## TiVGe2Si2 in C2, on the lattice of TiNbGe2Si2
DFT (r2SCAN) results
electron-phonon mass enhancement parameter λ: 0.263
electron mean free path at room temperature: 9.640 nm

## ordered Al0.5Ga0.5Te0.25Se0.5S0.25 in Pm
r2SCAN+D3(BJ) results
cell volume per atom: 25.7 Å³ per atom

## Sc4PAsBiSb in P2/m
hybrid DFT (HSE06) results
bulk modulus B_0: 82 GPa

## MgTe (magnesium telluride) in Fm-3m, pressure: 0.5 GPa
DFT (PBEsol) results
cell volume per atom: 25.5 Å³ per atom
expt.: MgTe (P63mc) at ambient pressure: volume = 33.00 Å³/atom (diffraction)

## InGa3AsBi3 in Amm2
DFT (PBEsol) results
remark: without LO-TO splitting
ω_max(Γ): 213 1/cm

## B2Al4P3As3 in P3m1
DFT (r2SCAN) results
ΔE_f: -0.25 eV per atom

## MgNiAl2 in Cmcm
DFT (r2SCAN) results
DOS within ~0.2 eV of E_F: 0.338 states/eV per atom
isotropic shear modulus μ (Hill approximation): 48.72 GPa
E_Hill: 124.9 GPa
isotropic Poisson ratio (VRH): 0.282
longitudinal sound speed in the polycrystalline material: 6.606 km/s
v_t (polycrystal): 3.642 km/s

## Ba2AgO3 in Immm
DFT (LDA) results
lowest zone-centre optic mode frequency (negative when imaginary): 91.85 1/cm

## Sr2PdCu in R3m, under biaxial strain of -3% in the (11-20) plane, other dimensions fixed
DFT (r2SCAN) results
mean NN distance: 2.800 angstrom
shortest Pd–neighbor distance in the first coordination shell: 2.475 angstrom
maximum first-shell Pd–neighbour separation r_max: 2.493 angstrom

## MgSb2 in Pna21
DFT (LDA) results
remark: doubtful
orientationally averaged electronic relative permittivity ε_r,∞: 10.90
n_avg (long-wavelength limit, mean over directions): 3.302

## Al2SiS in I-42d
GW (G0W0@PBE) results
calculated band gap: 1.72 eV

## Hf2SnPtSe8 in P3m1
rVV10 results
ΔE_f: -0.80 eV per atom

## Ca2PdInN in P4/mmm
DFT (PBEsol) results
lowest zone-centre optic mode frequency (negative when imaginary): -31.01 1/cm

## Mo5W4 in P-3m1
PET-MAD-S 1.6 (machine-learned potential) results
remark: without LO-TO splitting
ω_max(Γ): 208 1/cm

## MgSc3Ir2 in P4/mmm
DFT (r2SCAN) results
crystal density: 7.744 g/cm³
mean NN distance: 2.815 angstrom
lattice parameter a: 3.128 angstrom
c lattice constant: 11.91 angstrom
avg. NN distance at the Ir site (8 neighbors): 2.771 angstrom

## Sr2Cu2HfSe5 in C2/m
MACE-MPA-0 (machine-learned potential) results
ΔE_f: -1.27 eV per atom

## PbBr2 (lead bromide) in P42/mnm
optPBE-vdW results
cell volume per atom: 39.6 Å³ per atom
expt.: PbBr2 (Pnma): volume = 30.32 Å³/atom (diffraction)

## Al3P2As in I-4m2, biaxially strained by +1% in the (001) plane
DFT (r2SCAN) results
lattice parameter a: 3.957 angstrom
c lattice constant: 16.45 angstrom
crystal density: 2.809 g/cm³
mean NN distance: 2.398 angstrom
shortest As–neighbor distance in the first coordination shell: 2.444 angstrom
maximum first-shell As–neighbour separation r_max: 2.444 angstrom

## BaSrBiF in P4/nmm
DFT (PBEsol) results
remark: doubtful
orientationally averaged electronic relative permittivity ε_r,∞: 7.798
n_avg (long-wavelength limit, mean over directions): 2.792

## SrCu2SiS3Se in P1, biaxially strained by -0.8% in the (001) plane
DFT (r2SCAN) results
cell volume per atom: 21.1 Å³ per atom

## AgLa2Y in I-4m2
hybrid DFT (HSE06) results
ΔE_f: 0.07 eV per atom

## NiWO4 in P2/c
DFT (r2SCAN) results
remark: not the ground state
ΔE_f: -1.99 eV per atom
expt.: formation enthalpy = -1128.4 kJ/mol, or -1.9492 eV/atom (298 K)

## NbPtGa in F-43m, under uniaxial strain of -1% in the [001] direction
PBEsol on HSE06 bands with spin–orbit coupling results
300 K hole mobility μ_p, avg. over crystal directions: 920.8 cm²/(V s)
hole mobility parallel to the applied stress at room temperature: 851.1 cm²/(V s)
average μ_h normal to the stress axis at room temperature: 955.5 cm²/(V s)

## TaGe2 in P4/nmm
DFT (PBEsol) results
DOS within ~0.2 eV of E_F: 0.377 states/eV per atom
intraband plasma frequency ω_p (isotropic average): 4.270 eV
ω_p (basal plane): 4.911 eV
Drude plasma frequency for light polarized along c: 2.542 eV
(ρλ)_avg over directions: 15.81 10⁻¹⁶ Ω m²
(ρλ)_ab: 11.85 10⁻¹⁶ Ω m²

## CaMg5P4 in P-3m1
DFT (r2SCAN) results
lattice parameter a: 4.187 angstrom
c lattice constant: 13.49 angstrom
crystal density: 2.314 g/cm³
mean NN distance: 2.618 angstrom
shortest Ca–neighbor distance in the first coordination shell: 2.999 angstrom
maximum first-shell Ca–neighbour separation r_max: 2.999 angstrom

## Bi4As2Se3 in P-3m1
r2SCAN+D4 results
cell volume per atom: 28.2 Å³ per atom

## TiCoAgCu in P4mm, pressure: 6 GPa
hybrid DFT (HSE06) results
DOS within ~0.2 eV of E_F: 0.706 states/eV per atom
average band velocity magnitude at E_F: 2.651 10⁵ m/s

## HgBiSb in P3m1
AM05 results
cell volume per atom: 29.1 Å³ per atom

## α-cristobalite silica, biaxially strained by -0.5% in the (001) plane
non-SCC DFTB (tight binding) results
elastic strain energy: 0.150 meV/atom
avg. in-plane stress (+ = tension): -0.354 GPa

## Ta2NbRe in Fm-3m
SevenNet-0 (machine-learned potential) results
cell volume per atom: 17.2 Å³ per atom

## Zr3Pd4P4 in I-42m
DFT (LDA) results
DOS within ~0.4 eV of E_F: 0.331 states/eV per atom

## SnCdSeTe in P63mc
DFT (LDA) results
ΔE_f: -0.20 eV per atom